| Compound | Space group | System | Theory | Remark | Calculated energy gap [eV] | experimental value |
|---|---|---|---|---|---|---|
| TiSnS2Se2 | P2/m | ultrathin sheet, 1 layer | RPBE | - | 0.00 | - |
| BaBiO2Br | I4mm | - | DFT-HSE06 | - | 2.81 | - |
| gamma-In2S3 | P-3m1 | sheet, 3 layers | PBE+D3 | - | 0.68 | In2S3 (γ, P-3m1): optical gap = 1.44 eV (300 K, Sb-doped, absorption) |
| Ta2NbGe6 | - | film with its surfaces parallel to the (001) planes, about 14 Å thick ({0001} on the underlying hexagonal axes), with Ti for the outermost Ta | optB86b-vdW | - | 0.00 | - |
| Zn2TeS | P-4m2 | - | DFT-HSE06 | - | 1.85 | ZnS0.5Te0.5 (alloy): band gap = 2.36 eV |
| antifluorite Mg2Sn | Fm-3m | (110) surface, 9.5 Å film | DFT (LDA) | - | 0.28 | bulk Mg2Sn (Fm-3m): band gap = 0.36 eV (indirect) |
| orthorhombic-I zirconia | Pbca | - | LAK | - | 4.23 | ZrO2 (P21/c): band gap = 5.5 eV |
| ordered Si0.5Ge0.25Sn0.25 | R3m | (11-20) surface, 6.1 Å film, hydrogen-capped | DFT (LDA) | - | 1.35 | - |
| BeCdSn2P4 | I-4 | - | HSE06@PBE | - | 1.38 | - |
| rock salt sodium bromide | Fm-3m | - | HSE06@PBE | - | 5.34 | band gap = 7.5 eV (rock-salt, approximate) |
| MgCd2Zn3O6 | P31m | - | HSE06+D4 | - | 2.19 | - |
| ordered PbS0.8Se0.2 | R-3m | (11-20) surface, 8.4 Å film | DFT-PBEsol | - | 1.20 | - |
| bcc iron | - | (001) surface, 7.2 Å film | DFT-PBE | - | 0.00 | bulk Fe (Im-3m): band gap = 0 eV (a metal, no gap) |
| Hf3S5Te | R3 | - | PBE+D3(BJ) | - | 0.59 | - |
| ordered AlTe0.5Se0.5 | R3m | ultrathin sheet, 4 layers | HSE06@PBE | - | 1.55 | - |
| ordered Mg2Si0.5Ge0.5 | R-3m | - | DFT-PBEsol | doubtful: the gap is so narrow that the bands may be crossed or inverted | 0.08 | - |
| RbCuTe | P4/nmm | (100) surface, 4.7 Å film | HSEsol | - | 1.28 | - |
| ordered Hg0.5Zn0.5O | P3m1 | (11-20) surface, 8.3 Å film | PBE+D3 | - | 1.05 | - |
| ordered Cd0.5Zn0.5Se | R3m | - | HSE03 | - | 1.59 | Cd0.5Zn0.5Se (alloy, F-43m): band gap = 2.1 eV (experimental value quoted from Adachi's 2009 compilation) |
| wurtzite AlP | P63mc | (11-20) surface, 15.5 Å film | DFT (LDA) | - | 1.83 | bulk AlP (F-43m): band gap = 2.45 eV (300 K, indirect) |
| K2S | Fm-3m | (111) surface, 4.2 Å film | DFT-r2SCAN | - | 2.36 | - |
| MgZn2Cd3O6 | Cm | - | DFT-HSE06 | - | 1.78 | - |
| PbSb2O6-type calcium metaantimonate | P-31m | - | DFT-PBE | - | 3.02 | band gap = 3.6 eV (layered structure) |
| ordered Bi2Se1.5Te1.5 | P2/m | ultrathin sheet, 1 layer | DFT-HSE06 | - | 1.44 | - |